DFT results

SCAN predicts that Mg6Ir2Cu (space group P-3m1) has an E_form of -0.33 eV/atom.
PET-OMat-S (machine-learned potential) gives tetragonal LaSc2Ni (space group P4/mmm, No. 123) a cell volume per atom of 23.0 Å3/atom.
PET-OMAD-S (machine-learned potential) gives scheelite ZrGeO4 an elastic stiffness coefficient c44 of 73.62 GPa, a Poisson's ratio from the Hill-averaged bulk and shear moduli of 0.319, a polycrystalline longitudinal elastic wave velocity vl of 7.455 km/s, an aggregate shear-wave velocity VS of 3.844 km/s and a Debye temperature derived from elastic moduli of 587.3 K.
HSE gives CoB (space group Pnma) (-3% biaxial strain in the (010) plane) a lowest optical-branch frequency at the BZ center (negative for an imaginary mode) of 200.0 cm-1.
r²SCAN gives Co8N (space group Fm-3m) a DOS within ~0.2 eV of EF of 0.765 states/eV per atom, a degree of spin polarisation around EF of -68.08 % and a highest spin magnetic moment among all atomic sites of 2.087 μ_B.
HSE predicts that tetragonal TiZnBi (space group I4/mmm, No. 139) has a cell volume per atom of 20.4 Å3/atom.
r²SCAN predicts that orthorhombic GaAlB2N4 (space group Amm2, No. 38) (-2.25% biaxial strain in the (001) plane) has a calculated energy gap of 3.42 eV.
revPBE0 gives rhombohedral WMoO6 (space group R3m, No. 160) a calculated energy gap of 4.35 eV.
r2SCAN+D3(BJ)-ATM gives LiNbO3-type ZnTiO3 (space group R3c, No. 161) a low-frequency dielectric constant of 33.3. Experiment gives ZnTiO3 (R-3) a static permittivity of 21 (ceramic, microwave frequency).
GGA-PBEsol gives Ca4PbTe5 (space group I4/mmm) (at 1 GPa) a cell volume per atom of 31.0 Å3/atom.
r²SCAN gives CdGaSbTe (space group R3m) (+2.25% biaxial strain in the (0001) plane) an εzz (z normal to the (0001) plane) of -1.277 %.
GGA-PBEsol predicts that β-TeO3 (-3% biaxial strain in the (0001) plane) (remark: without LO-TO splitting) has a highest Γ-point phonon frequency of 804 cm-1.
PBEsol+DMFT gives hexagonal Ti4N2PAs (space group P-6m2, No. 187) a long-time d-shell moment in the paramagnet (maximum over sites) of 0.069 μ_B, a maximum instantaneous local moment of a d shell of 1.551 μ_B and an effective mass enhancement of 1.161.
r2SCAN+SOC gives PdPt5Cu2 (space group I4/mmm) an alloy formation enthalpy from the Pm-3m parent compounds Pd3Cu and Pt3Cu of -7.679 meV per atom.
GGA-PBEsol gives triclinic In5GaAs3PSb2 (space group P1, No. 1) (-2.4% biaxial strain in the (010) plane) a cell volume per atom of 28.0 Å3/atom.
LDA gives tetragonal WSb2 (space group I4/mcm, No. 140) a DOS within ~0.4 eV of EF of 0.662 states/eV per atom.
HSE predicts that tetragonal La2AlCd (space group P4/mmm, No. 123) (on the lattice of La2InCd) has a DOS within ~0.2 eV of EF of 0.518 states/eV per atom and a mean Fermi velocity ⟨vF⟩ of 3.694 10⁵ m/s.
r²SCAN gives orthorhombic PtNiGeSi (space group Pmc21, No. 26) a DOS within ~0.2 eV of EF of 0.248 states/eV per atom.
LDA gives MgCdHg2S4 (space group I-42m) (on the lattice of MgCdHg2Se4) a calculated energy gap of 0.27 eV.
GGA-PBEsol predicts that Ba2CoPdN (space group P4/mmm) has a cell volume per atom of 22.0 Å3/atom.
HSE gives HfTiAg (space group P4/nmm) a cell volume per atom of 18.8 Å3/atom.
MS1 gives cubic Ca6SnO8 (space group Fm-3m, No. 225) (on the lattice of Cd6SnO8) a calculated lowest direct band-gap energy E_dir of 3.904 eV.
MS2 predicts that tetradymite-type Sb2SeTe2 (at 4 GPa) has a calculated energy gap of 0.00 eV. When Sb2SeTe2 (R-3m) at ambient pressure is measured, the band gap is 0.34 eV (296 K, optical transmission).
PBEsol+D3(BJ) predicts that trigonal SrAlSnH (space group P3m1, No. 156) has a harmonic average of the effective mass of holes over crystal directions of 0.915 m_e.
GGA-PBEsol predicts that tetragonal FeCu4S4 (space group I-42m, No. 121) (+3% uniaxial strain along [001], other dimensions held) has a lowest optical-branch frequency at the BZ center (negative for an imaginary mode) of 87.78 cm-1.
r2SCAN+rVV10 gives monoclinic Au2Mn (space group C2/m, No. 12) a calculated energy gap of 0.00 eV.
GGA-PBEsol gives rhombohedral Cd2Zn3S2Te3 (space group R3m, No. 160) a compression modulus of 52 GPa.
r²SCAN predicts that TiCr2CN2 (space group P3m1) (remark: doubtful: the cells may be in different spin or electronic states, so their differences needn't come from the stated change) has a DOS within ~0.2 eV of EF of 0.411 states/eV per atom.
r2SCAN+rVV10 predicts that monoclinic FeC2N2S2 (space group C2/m, No. 12) (-1.5% uniaxial strain along [100]) (remark: not the ground state; without LO-TO splitting) has a highest Γ-point phonon frequency of 2160 cm-1.
SevenNet-0+D3(BJ) (machine-learned potential) predicts that In3Ga3SSe5 (space group Cm) has a compression modulus of 28 GPa.
GGA-PBEsol predicts that orthorhombic Cr2Ir (space group Cmcm, No. 63) (+3.38% shear strain between [100] and [010]) (remark: without LO-TO splitting) has a highest Γ-point phonon frequency of 280 cm-1.
r²SCAN gives rhombohedral In3Al2P3As2 (space group R3m, No. 160) (at 6 GPa) a cell volume per atom of 22.9 Å3/atom.